PBEsol gives alpha-SrMnO3 (P6_3/mmc) (remark: not the ground state) a volume of 12 Å³/atom. In the lab, SrMnO3 (P63/mmc) shows a volume of 11.64 Å³/atom (diffraction).

optB88-vdW gives Mo3ReS8 (P-6m2) a volume of 18 Å³/atom.

PET-OMAD-S+D3(BJ) (machine-learned potential) gives MgI2O6 (P3) (under biaxial strain of +1.6% in the (0001) plane) (remark: doubtful: it relaxed to a cell whose proportions differ from the given one's by over 8%) a volume of 13 Å³/atom.

PET-OMat-S (machine-learned potential) predicts that the tungsten molybdenum nitride WMo3N4 (C2/m) (uniaxial strain ∥ [010]: +1.5%) has a volume of 10 Å³/atom.